DFT results

Q: What does GGA-PBEsol give for orthorhombic PbGe₂SiO₈ (space group Cmmm) (remark: doubtful)?
A: The static k value is 21.7.

Task: estimate the GGA-PBE result for GaF3 (space group R-3c).
Answer: static k value 6.8

Q: What does r²SCAN give for Al4P3As (space group Amm2) (-1.2% uniaxial strain along [010])?
A: The static k value is 9.6.

Task: estimate the PBE+U result for sellaite (MgF₂).
Answer: static k value 5.4
Experimentally, MgF2 (P42/mnm) has a static permittivity of 5.289 (powder, 300 K, capacitance at 1 kHz).

Task: estimate the LDA result for cubic PbFCl (space group F4̄3m) (remark: doubtful).
Answer: static k value 79.8

Task: estimate the GGA-PBEsol result for AlH3 (space group R-3c).
Answer: static k value 12.6

Q: What does r²SCAN give for orthorhombic TiO₂ (space group Pnma) (+2.25% [100]/[010] shear strain)?
A: The static k value is 12.6.
In the lab, unstrained TiO2 (rutile, P42/mnm) shows a static permittivity of 100 (ceramic).

Q: What does PBE+D3(BJ) give for 2H-WSe2 (space group P63/mmc) (+4.5% biaxial strain in the (0001) plane) (remark: doubtful)?
A: The static k value is 13.9.
In experiments on unstrained WSe2 (P63/mmc), the static permittivity is 9 (along c).